Simulation summary

MACE-MPA-0 (machine-learned potential) gives anatase TiO2 (space group I41/amd) a compression modulus of 176 GPa. In the lab, TiO2 (I41/amd) shows a bulk modulus of 179 GPa (anatase, single crystal, 298 K, high-pressure single-crystal X-ray diffraction). r2SCAN predicts that a neutral aluminum-site vacancy in Al2Cu (space group P-3m1) (supercell of 27 atoms) has a mean radial shift ⟨Δr⟩ of the defect's first neighbours (negative if inward) of -0.021 Å and a largest displacement of a host atom of 0.042 Å. PBE gives the (11-20) surface of Si2CGe (space group R3m) (film 7.0 angstroms in thickness) a vacuum work function of 4.64 eV. PBEsol gives Zn3CdAs8 (space group C222) (remark: doubtful: the gap is so narrow that the bands may be inverted) a hole eff. mass (directional harmonic avg.) of 0.192 m_0. PBE predicts that a neutral N vacancy (site 1 of 3) in HfTi4C2N3 (space group Cm) (30-atom cell) has a mean radial shift ⟨Δr⟩ of the defect's first neighbours (negative if inward) of 0.086 Å and a largest displacement of a host atom of 0.126 Å. r2SCAN gives the (100) surface of MnP-type MoAs (film 6.1 angstroms in thickness) a calculated band gap of 0.00 eV. LDA predicts that a neutral He interstitial in Si6Ge5C (space group Cm) (36-atom cell, from the pure elements) (remark: doubtful: it includes the strain energy of another functional's geometry) has a formation energy of 0.88 eV. PBEsol gives the (100) surface of RuCuAl4 (space group I422) (film 11.9 angstroms in thickness) an average nearest-neighbour interatomic distance of 2.489 Å, a slab thickness between the outermost nuclei of 10.23 Å and a minimum interatomic distance of 2.436 Å. PBEsol predicts that a (0001) surface slab of TaGe2 (with a thickness of about 9 Å) has a D(E) averaged from about 0.2 eV below to about 0.2 eV above EF of 0.683 states/eV per atom. PBE predicts that the (100) surface of CsLiTeO4 (space group I-4) (film 12.1 angstroms in thickness) has an IP of 6.65 eV. LDA gives the (110) surface of MnAl (space group P4/mmm) (film 11.6 angstroms in thickness) a vacuum work function of 4.72 eV. PBE gives a neutral Ti-on-In antisite in Ti3InN4 (space group Pm-3m) (32-atom cell, from the pure elements) (remark: doubtful: it includes the strain energy of another functional's geometry) a formation energy of -6.61 eV. PBE gives a neutral nitrogen-site vacancy in chalcopyrite-type LiPN2 (supercell of 32 atoms) a largest displacement of a host atom of 0.112 Å. HSE06@PBE gives the (010) surface of In4AlP3As2 (space group Cm) (film 4.2 angstroms in thickness) a calculated minimum direct band gap of 2.351 eV. PBEsol predicts that the (100) surface of Sr2CuO3 (space group Immm) (film 7.1 angstroms in thickness) has a vacuum work function of 1.10 eV. rSCAN gives the (111) surface of diamond cubic Si (space group Fd-3m) (6.3 Å film, hydrogen-capped) an IP of 5.10 eV. PBE+D3(BJ) gives the (110) surface of Li2ClBr (space group P4/mmm) (film 5.3 angstroms in thickness) an IP of 6.97 eV. PBE gives NaCuCl2 (space group P3m1) an a of 4.050 Å, a length of lattice vector c of 6.846 Å, a crystallographic density Dx of 2.688 g/cm^3, an average nearest-neighbour interatomic distance of 2.428 Å and a minimum interatomic distance of 2.339 Å. LDA gives arsenic substituting for sulfur (next to 3 Zr) in ZrMoS4 (space group P-6m2) (x_As = 25%) a D(E) averaged from about 0.4 eV below to about 0.4 eV above EF of 0.291 states/eV per atom. r2SCAN+D3(BJ) predicts that chlorine substituting for oxygen (site 4 of 5) in La2Si2O7 (space group P21/m) (site fraction 1/28) has a total magnetization of the cell of 1 Bohr magnetons and a largest local magnetic moment (spin contribution) of 0.116 Bohr magnetons. PBE+D3(BJ) predicts that a free-standing 2D crystal of As2S3 (space group P21/c) (2 monolayers) has an average nearest-neighbour interatomic distance of 2.288 Å, a thickness t measured between outermost atomic centres of 7.572 Å and a mean interlayer d-spacing of 4.733 Å. PBE predicts that tetragonal LaC2 (space group I4/mmm) has a D(E) averaged from about 0.4 eV below to about 0.4 eV above EF of 0.327 states/eV per atom. PBE gives Zr2SnPtS8 (space group C2/m) (remark: doubtful) a direction-averaged optical dielectric constant of 9.707. r2SCAN gives S-phase MgCuAl2 an a of 3.982 Å, a lattice constant b of 9.238 Å and a length of lattice vector c of 7.052 Å. In the lab, it shows a = 4.012, b = 9.265, c = 7.124 Å (diffraction, on the paper's own axes).